Simulation summary

Sc2SeTe2 [R-3m, #166] by r2SCAN+rVV10 → average volume per atom 27 Å³/atom
Al2In3PSb4 [C2, #5], (001) biaxial strain, ε = -1.5% by PET-OMAD-S (machine-learned potential) → average volume per atom 30 Å³/atom
CoNiSi [Pnma, #62], at 20 GPa by GFN1-xTB (tight binding) (remark: doubtful: it relaxed to a cell whose proportions differ from the given one's by over 8%) → average volume per atom 10 Å³/atom
Al3BP3Sb [Amm2] by OFR2 → average volume per atom 20 Å³/atom
CGeN2 [P6_3/mmc, #194] by r2SCAN → average volume per atom 13 Å³/atom
Al4Ga2N3P3 [Cm, #8], (100) biaxial strain, ε = -1% by HSE06 → average volume per atom 15 Å³/atom
VNbTiRu3 [P4mm] by MACE-MPA-0 (machine-learned potential) → average volume per atom 15 Å³/atom
WAs2 [C2/m], +2.4% biaxial strain in the (100) plane by LDA → average volume per atom 17 Å³/atom
O3RuSb [Pm-3m, #221] by MACE-MPA-0 (machine-learned potential) → average volume per atom 12 Å³/atom
Br3Cd [C2, #5] by PBEsol → average volume per atom 35 Å³/atom
CaOPdS2 [Cmcm, #63] by MACE-MPA-0 (machine-learned potential) → average volume per atom 18 Å³/atom
C20H14MnS10 [P-1, #2] by LDA+U (remark: doubtful) → average volume per atom 12 Å³/atom
AuMg3Rh4 [P4/mmm, #123] by PET-MAD-S 1.6 (machine-learned potential) → average volume per atom 15 Å³/atom
MoRh3Ti4 [P4/mmm, #123] by PBEsol → average volume per atom 15 Å³/atom
B4Ta3Ti [Pmm2, #25], uniaxial strain ∥ [001]: -2.4% by r2SCAN → average volume per atom 11 Å³/atom
ZrSnO4 [Pmmm] by PBEsol → average volume per atom 13 Å³/atom
NbPd2 [Immm] by PBEsol → average volume per atom 15 Å³/atom
Fe2Ni3Pt5 [C2/m, #12], uniaxial strain ∥ [010]: +2% by MACE-MPA-0 (machine-learned potential) → average volume per atom 14 Å³/atom
H2MnO2 [C2/m, #12], (001) biaxial strain, ε = -1% by vdW-DF-C09 → average volume per atom 8 Å³/atom; vs expt.: unstrained H2MnO2 (P-3m1): volume 8.20 Å³/atom (300 K, diffraction)
Sn2Te6Zr [P-31c, #163] by rev-vdW-DF2 → average volume per atom 32 Å³/atom
La2Pt [Pnma, #62] by PET-OMat-S (machine-learned potential) → average volume per atom 29 Å³/atom
Ge3Si2Sn3 [R3m, #160] by PET-MAD-S 1.6 (machine-learned potential) → average volume per atom 26 Å³/atom
BaCuFSe [P4/nmm, #129] by r2SCAN+D3(BJ) → average volume per atom 20 Å³/atom
La4NiPt3Sn2 [Cm, #8], (010) biaxial strain, ε = +1% by r2SCAN → average volume per atom 25 Å³/atom
HgTe2Zn [P2_1/m, #11] by rev-vdW-DF2 → average volume per atom 31 Å³/atom
NiPd5C2 [C2] by r2SCAN+rVV10 → average volume per atom 12 Å³/atom
Sn2TaTi3 [P-3m1, #164] by r2SCAN → average volume per atom 18 Å³/atom
MoTa4Ti [F-43m, #216] by TPSS → average volume per atom 18 Å³/atom
zircon-type lutetium orthovanadate, (001) biaxial strain, ε = -1.5% by PBEsol → average volume per atom 12 Å³/atom; vs expt.: unstrained LuVO4 (I41/amd): volume 12.80 Å³/atom (298 K, diffraction)
delafossite copper aluminum oxide [R-3m, #166], uniaxial strain ∥ [0001]: +2% by LAK → average volume per atom 10 Å³/atom; vs expt.: unstrained CuAlO2 (R-3m): volume 10.04 Å³/atom (diffraction)
Ba2O6SnTi [P4/mmm, #123], uniaxial strain ∥ [001]: +0.75% by PET-OMat-S (machine-learned potential) → average volume per atom 14 Å³/atom
HfPt2Se6 [C2/m, #12] by rev-vdW-DF2 → average volume per atom 23 Å³/atom